First-principles data

Calculations on Pb1 Te1 (space group P6_3/mmc, No. 194) (temperature: 300, bands: hse06, carriers: holes, doping: 19) with r2SCAN's bands fitted to HSE06's (with spin-orbit coupling) yield a band gap used in the calculation (HSE06 with spin-orbit coupling) of 0.06 eV.
With r2SCAN+rVV10, from the optical spectrum, we obtain for Cu3 Ge2 Li3 Mg2 Si1 (space group Imm2, No. 44) an intraband plasma energy ħω_p of 5.66 eV.
With hybrid DFT (HSE06), we obtain for ThSnNSeI (space group Pmmn) a formation energy from the elements of -1.3 eV atom⁻¹.
With DFT (r2SCAN), we obtain for Ca3Ta4Nb2O12 (space group Cmm2) a total magnetic moment per atom of 0.0 μB per atom.
Calculations on Cu1 Pb1 Se3 Y1 (space group Pnma, No. 62) (temperature: 300) with Boltzmann equation in PET-MAD, on a structure that the potential relaxed and DFT didn't yield an average fractional linewidth Γ/ω at T = 300 K from the phonon BTE with an ML potential of 13.02 %.
Calculations on AlSb7O19 (space group C2) with DFT (r2SCAN) yield a total magnetic moment per atom of 0.0 μB per atom.
Calculations on Be3 Se4 Zn1 (space group P-43m, No. 215) with Meep, on r2SCAN with the gap of HSE06 yield a WGP ER (λ = 248 nm) of 8.0 dB and a WGP transmission T (λ = 248 nm) of 58 %.
With hybrid DFT (HSE06), we obtain for ordered Mg0.375Zn0.625O (space group Pmn2_1, No. 31) a calculated smallest valence-to-conduction band separation at the same k-point of 2.86 eV, a density of 4.57 g/cc and a signed distance to the hull of all other phases (positive above) of 41 meV atom⁻¹.
Calculations on ordered Zr0.5Ti0.5RuRhAl (space group P-4m2, No. 115) with hybrid DFT (HSE06) yield a calculated smallest valence-to-conduction band separation at the same k-point of 0.36 eV, a density of 8.64 g/cc and a signed distance to the hull of all other phases (positive above) of 11 meV atom⁻¹.
Calculations on Hf1 N1 (space group P6_3/mmc, No. 194) with DFT (r2SCAN) yield a formation energy from the elements of -1.9 eV atom⁻¹. In experiments on Hf1 N1 (Fm-3m), the formation enthalpy is -373.6 kJ/mol (298 K, Kubaschewski thermochemical tables).
Calculations on ordered Tl2Cd0.75Zn2.25Te4 (space group P2, No. 3) (temperature: 300) with DFT (r2SCAN) yield a maximum directional lattice thermal conductivity at 300 K from the Boltzmann transport equation with r2SCAN of 0.44 W m⁻¹ K⁻¹, a direction-averaged phonon thermal conductivity of the isotopically pure crystal at 300 K from the Boltzmann transport equation with r2SCAN of 0.41 W m⁻¹ K⁻¹, a four-phonon (4ph) share of scattering among the phonons responsible for heat transport at 300 K from the Peierls–Boltzmann equation in r2SCAN of 13.9 %, a κ-weighted median phonon MFP (r2SCAN, BTE, 300 K) of 39.4 nm, a r2SCAN phonon thermal conductivity in the a direction at 300 K from Boltzmann transport theory of 0.40 W m⁻¹ K⁻¹ and a lattice thermal conductivity along the b axis at 300 K (BTE, r2SCAN) of 0.38 W m⁻¹ K⁻¹.
With DFT (r2SCAN), we obtain for rutile-type VF2 a largest atom-resolved magnetic moment of 2.26 μ_B, a saturation magnetization of 0.00 T and an energy of the lowest non-ferromagnetic order relative to the ferromagnetic state of -8 meV per magnetic atom.
Calculations on CdAu2SnS4 (space group Pmma) with DFT (r2SCAN) yield a compression modulus of 64 GPa.
Calculations on HoAlB4 (space group P6/mmm) with phonons alone in r2SCAN, at 300 K yield an electron λ_mfp (300 K, r2SCAN) of 10.6 nm.
Calculations on CrNbO4 (space group I41md) with r2SCAN+U yield a compression modulus of 223 GPa. Experiment gives CrNbO4 (alloy, P42/mnm) a bulk modulus of 180 GPa.
With DFT (r2SCAN), we obtain for a (10-13)-oriented Al3 Co2 Mn5 V2 surface (space group P-3m1, No. 164) a surface energy σ of 2.2 J m⁻².
With r2SCAN+rVV10, we obtain for B1 Cl1 S1 (space group P6_3mc, No. 186) a formation energy from the elements of -0.7 eV atom⁻¹.
Calculations on In1 N1 (space group Pbca, No. 61) with DFT (r2SCAN) yield a calculated smallest valence-to-conduction band separation at the same k-point of 0.15 eV. Measurements on In1 N1 (P63mc) find a band gap of 0.7 eV (photoluminescence).
With the Boltzmann equation for a metal (on r2SCAN's electron-phonon coupling, with PBEsol's spin-orbit correction), we obtain for N2 W1 Zr2 (space group P4/nmm, No. 129) (spin-orbit: if heavy) a ρ_ph(300 K) from r2SCAN with any SOC correction of 15.24 μΩ·cm, a phonon-limited electrical resistivity at 300 K in the lowest-resistivity direction of 10.57 μΩ·cm, a ratio of the resistivity along the least conductive direction to that along the most conductive of 12.29, an electronic mean free path ℓ at T = 300 K from r²SCAN, with any spin–orbit coupling correction included of 11.8 nm, a Drude relaxation time at 300 K (r2SCAN, with any spin-orbit correction) of 11.3 fs and a 300 K resistivity of 8-nm-wide square nanowires from r2SCAN, corrected for spin-orbit interaction where applicable of 25.2 μΩ·cm.
Calculations on Be3 Cu1 Ga1 O5 (space group R3m, No. 160) with hybrid DFT (HSE06) yield a calculated smallest valence-to-conduction band separation at the same k-point of 3.90 eV.
With DFT (r2SCAN), we obtain for Be1 K1 Sb1 (space group P6_3/mmc, No. 194) a density of 3.40 g/cc, a signed distance to the hull of all other phases (positive above) of 23 meV atom⁻¹ and a cohesive energy of 2.76 eV atom⁻¹.
With DFT (r2SCAN), we obtain for Ag1 Be3 Cu5 Re1 (space group P4mm, No. 99) a total magnetic moment per atom of 0.0 μB per atom.
With r2SCAN+DMFT at 600 K with a fixed double counting, paramagnetic, with an assumed rate for phonons, we obtain for FeGe2 (space group I4/mcm) an electrical resistivity at 600 K from dynamical mean-field theory of 70 μΩ·cm.
With DFT (r2SCAN), we obtain for Cd4SeS3 (space group I-42m) (temperature: 300, grain: 50) a maximum directional lattice thermal conductivity at 300 K from the Boltzmann transport equation with r2SCAN of 8.66 W m⁻¹ K⁻¹, a direction-averaged phonon thermal conductivity of the isotopically pure crystal at 300 K from the Boltzmann transport equation with r2SCAN of 8.81 W m⁻¹ K⁻¹, a four-phonon (4ph) share of scattering among the phonons responsible for heat transport at 300 K from the Peierls–Boltzmann equation in r2SCAN of 32.3 %, a κ-weighted median phonon MFP (r2SCAN, BTE, 300 K) of 211.1 nm, a r2SCAN phonon thermal conductivity in the a direction at 300 K from Boltzmann transport theory of 8.66 W m⁻¹ K⁻¹ and a lattice thermal conductivity along the b axis at 300 K (BTE, r2SCAN) of 8.66 W m⁻¹ K⁻¹.
With HSE06+D3, we obtain for SmInS3 (space group Pnma) (remark: 4f levels left out) a calculated smallest valence-to-conduction band separation at the same k-point of 1.97 eV.
With r2SCAN's bands fitted to HSE06's (with spin-orbit coupling), we obtain for Si2Te3 (space group C2) (temperature: 600, bands: hse06, carriers: electrons, doping: 19) a band gap used in the calculation (HSE06 with spin-orbit coupling) of 1.77 eV.
With r2SCAN+rVV10, we obtain for the (41-50) surface of (Se6)(Te3Se3) (space group R3) a surface energy σ of 0.3 J m⁻².
Calculations on Pd1 S2 (space group R-3m, No. 166) with hybrid DFT (HSE06) yield a calculated band gap of 0.8 eV. Experiment gives Pd1 S2 (Pbca) a band gap of 0.7 eV.
Calculations on Al1 N1 (space group P6_122, No. 178) with hybrid DFT (HSE06) yield a calculated band gap of 1.9 eV. Experiment gives Al1 N1 (2H, P63mc) a band gap of 6.2 eV (300 K).
With DFT (r2SCAN), we obtain for Dy1 Re2 (space group P6_3/mmc, No. 194) a cell volume per atom of 18 Å³ per atom.
With r2SCAN+rVV10, we obtain for a (010)-oriented Ga5 Sb3 Ta2 Ti2 surface (space group P2, No. 3) a surface energy σ of 1.4 J m⁻².
Calculations on C8H8BNF2 (space group P21) with r2SCAN+D4 yield a cell volume per atom of 9 Å³ per atom.